DFT results

Si7P6S2 (space group P2/m)
functional: DFT-r2SCAN
enthalpy of formation: -0.28 eV atom⁻¹

ZrCoBi (space group No. 216)
functional: DFT-r2SCAN
enthalpy of formation: -0.42 eV atom⁻¹

Co2Ni2As3Te2 (space group No. 160)
functional: DFT-r2SCAN
enthalpy of formation: -0.21 eV atom⁻¹

Ba2MgB6O12 (space group No. 148)
functional: DFT-r2SCAN
enthalpy of formation: -2.87 eV atom⁻¹

TlCdCl3 (space group No. 63)
functional: r²SCAN+rVV10
enthalpy of formation: -1.37 eV atom⁻¹

rock-salt VH (space group Fm-3m)
functional: DFT-r2SCAN
enthalpy of formation: -0.20 eV atom⁻¹

Ni2In3 (space group No. 164)
functional: DFT-r2SCAN
enthalpy of formation: -0.22 eV atom⁻¹
lab value: formation enthalpy = -103.6 kJ/mol (298.15 K, experimental value quoted from Schmid)

Na2Yb3 (space group No. 164), spin-unpolarized
functional: r²SCAN+rVV10
enthalpy of formation: 0.06 eV atom⁻¹

CsScS2 (space group No. 166)
functional: r²SCAN+rVV10
enthalpy of formation: -2.01 eV atom⁻¹

Zr3Sn8O22 (space group No. 2)
functional: DFT-r2SCAN
enthalpy of formation: -2.34 eV atom⁻¹

Co2FeSi (space group No. 225)
functional: DFT-r2SCAN
enthalpy of formation: -0.42 eV atom⁻¹
lab value: formation enthalpy = -0.398 eV/atom (powder, 298 K, high-temperature direct synthesis calorimetry)

PrScGe (space group No. 139)
functional: DFT-r2SCAN
enthalpy of formation: -0.83 eV atom⁻¹

Ho2CF2 (space group No. 164)
functional: DFT-r2SCAN
enthalpy of formation: -2.73 eV atom⁻¹

TaS2Cl2 (space group No. 2)
functional: r²SCAN+rVV10
enthalpy of formation: -1.23 eV atom⁻¹

CrVO4-type TiPO4 (space group Cmcm)
functional: DFT-r2SCAN
enthalpy of formation: -2.78 eV atom⁻¹

Hf3Nb2Ga3 (space group No. 193)
functional: DFT-r2SCAN
enthalpy of formation: -0.54 eV atom⁻¹

ErAl2 (space group Fd-3m)
functional: DFT-r2SCAN
enthalpy of formation: -0.58 eV atom⁻¹

Sr4Ca2Se3Cl6 (space group No. 157)
functional: rev-vdW-DF2
enthalpy of formation: -2.43 eV atom⁻¹

EuGe2-type BaSi2
functional: DFT-PBE
enthalpy of formation: -0.37 eV atom⁻¹
lab value: BaSi2 (Pnma): formation enthalpy = -36.6 kcal/mol, or -0.529 eV/atom (298 K)

YPtAs (space group No. 194)
functional: DFT-r2SCAN
enthalpy of formation: -1.38 eV atom⁻¹

ordered Sr0.2Ca0.8O (space group No. 87)
functional: DFT-r2SCAN
enthalpy of formation: -3.15 eV atom⁻¹

CaCu5 (space group P6/mmm)
functional: DFT-r2SCAN
enthalpy of formation: -0.12 eV atom⁻¹

VRh (space group No. 123)
functional: DFT-r2SCAN
enthalpy of formation: -0.40 eV atom⁻¹

Ba3Mo4Ir2P6 (space group No. 139)
functional: DFT-PBE
enthalpy of formation: -0.74 eV atom⁻¹